Within DFT-r2SCAN, Y₂Sc₃GaN₆ [Pm] is found to have a calculated bandgap of 0.73 eV.
Within BEEF-vdW, Cd₅Hg₃S₈ [P3m1] (P3m1 chemical order, 12% hetero-pairs) is found to have a V/N of 27.1 Å³ per atom.
Cr3As [Pm-3n] was studied in DFT-HSE06, where its N(E) within ~0.2 eV of EF equals 0.453 states/eV per atom.
Within DFT-r2SCAN, HgSe [P4₂/mnm] is found to have a V/N of 31.3 Å³ per atom. In experiments on HgSe (F-43m), the volume is 28.15 Å³/atom (diffraction).
Within DFT-r2SCAN, NbMoTi₆ [P4/mmm] is found to have a V/N of 16.9 Å³ per atom.
Ti8Al4CN3 [P-3m1] (-3% uniaxial strain along [1-100]) was studied in PET-MAD-S 1.6 (machine-learned potential), where its energy relative to the unstrained structure equals 10.34 meV atom⁻¹ and its tension-positive uniaxial stress equals -8.255 GPa.
Within HSE06+BSE, Rb₃CoH₆ [Fm3̄m] (+1.2% (111) biaxial strain) is found to have a median energy of optical transitions of 7.256 eV.
AgHg₂InSe₂S₂ [Fmm2] was studied in CAM-B3LYP, where its calculated bandgap equals 3.08 eV.
UCo6Ge6 [P6/mmm] was studied in HSE12 (remark: doubtful: the cells may be in different spin or electronic states, so their differences needn't come from the stated change), where its magnetic moment equals 0.95 μB per atom.
Within rVV10, C₂₄H₁₂Cl₄N₄O₂S₈ [P1̄] (under an applied pressure of 1 GPa) is found to have a lowest zone-center optical phonon frequency (negative if imaginary) of 42.43 cm-1.
MgCoIrSn [F4̄3m] (lattice parameters set to MgRuIrSn values) was studied in DFT-r2SCAN, where its magnetic moment equals 0.29 μB per atom.
Pt₅Se₉Te [Cm] was studied in rev-vdW-DF2, where its V/N equals 21.0 Å³ per atom.
Within MS2, CsCl-type PdAl is found to have a N(E) within ~0.2 eV of EF of 0.316 states/eV per atom and an average vF of 9.837 10⁵ m/s.
Within DFT-PBEsol, Fe₂Mo [P6₃/mmc] (+0.75% (112̄0) biaxial strain) (remark: doubtful) is found to have a lattice parameter c of 7.692 Å, a density of 9.713 g/cm3, an average nearest-neighbor distance of 2.411 Å, a d_min(Fe–first shell) of 2.239 Å, a largest Fe–ligand distance in the first coordination shell of 2.369 Å and a strain along the (112̄0) plane normal of -0.525 %. Experiment gives unstrained Fe2Mo (C14, P63/mmc) a = 4.73, c = 7.72 Å.
Au2CdPbS3Te [Cm] (on the lattice of Ag2CdPbS3Te) was studied in PET-OMat-S (machine-learned potential) (remark: doubtful: a control may not isolate what it is meant to, or may not be quite as described), where its bulk modulus B equals 27 GPa.
Within revTPSS, Ba₂AuAg₃Sn₄ [P4̄m2] (remark: doubtful: it includes the strain energy of another functional's geometry) is found to have a formation energy of -0.47 eV atom⁻¹.
Within DFT-r2SCAN, BePb₂SnTe₄ [P2/m] is found to have a V/N of 30.3 Å³ per atom.
Within PET-OMat-S (machine-learned potential), AgCu2PTe4 [Ama2] is found to have a formation energy of 0.03 eV atom⁻¹.
La₂NiCuGe₂ [P6̄m2] (+1% (0001) biaxial strain) was studied in MACE-MPA-0 (machine-learned potential), where its energy relative to the unstrained structure equals 1.558 meV atom⁻¹ and its average in-plane stress (tensile positive) equals 1.119 GPa.
Within DD-RSH-CAM, Sr3MgFe2O9 [P-3m1] (-4.5% biaxial strain in the (0001) plane) is found to have a magnetic moment of 0.00 μB per atom.
Ba2HgAs2 [Cmc21] (-1.6% biaxial strain in the (001) plane) was studied in DFT (LDA), where its calculated bandgap equals 0.00 eV.
Within v2-sregTM, Co₂Ni₉As [P4/mmm] (-0.8% (001) biaxial strain) is found to have a magnetic moment of 0.71 μB per atom.
PdAu [R3̄m] (-3% (112̄0) biaxial strain) was studied in DFT-PBEsol, where its V/N equals 15.4 Å³ per atom.
Within DFT-PBEsol, LaPd₄Al₃ [C2/m] (+1% (0001) biaxial strain) (remark: doubtful: it relaxed to a cell whose proportions differ from the given one's by over 8%) is found to have a N(E) within ~0.2 eV of EF of 0.509 states/eV per atom, an energy relative to the unstrained structure of 2.278 meV atom⁻¹ and an average in-plane stress (tensile positive) of 2.227 GPa.